Crystal; Symmetry; System; Theory; Remark; Average volume per atom [Å³/atom]; measured
B2 MnPd; Pm-3m; -1% biaxial strain in the (110) plane; PBEsol; not the ground state; 14.3; unstrained MnPd (Pm-3m): volume 15.63 Å³/atom (diffraction)
Au4Sc; I4/m; uniaxially strained by +2.4% along [110]; r2SCAN; -; 17.8; -
Sr3AsP; Pmmn; -; SevenNet-0 (machine-learned potential); -; 32.7; -
BiBa2KO5; Immm; -3% isotropic strain within the (010) plane; r2SCAN; -; 18.2; -
AlZn2Y4Cd; R-3m; -; HISS; -; 24.0; -
BiMgRb; P4/nmm; -; PET-OMat-S (machine-learned potential); -; 37.2; -
white tin (Sn); -; +1% isotropic strain within the (110) plane; LDA; -; 27.0; unstrained Sn (I41/amd): volume 27.06 Å³/atom (298 K, diffraction)
Li2AgPSeS3; Cm; -; r2SCAN; -; 20.7; -
GaIn5Sb5As; P3m1; -; PBEsol; -; 32.5; -
D019 Ir3W; P63/mmc; -; optB88-vdW; -; 14.8; volume 14.35 Å³/atom (diffraction)
Pb3CdSe3Te; R3m; -; LDA; -; 30.0; -
Ti3Zn2Si; P4/mmm; -; r2SCAN; -; 14.8; -
Pd4Ru2Sc3Zr3; I4/mmm; -; SevenNet-l3i5 (machine-learned potential); -; 18.2; -
PdKCsCl4; Pmmm; -; PET-MAD-S 1.6 (machine-learned potential); -; 33.1; -
Mg3MoN4; Pmn21; -; PET-OMAD-S (machine-learned potential); -; 12.8; -
MgCN2; R-3m; +2% isotropic strain within the (0001) plane; MACE-MPA-0 (machine-learned potential); -; 11.9; -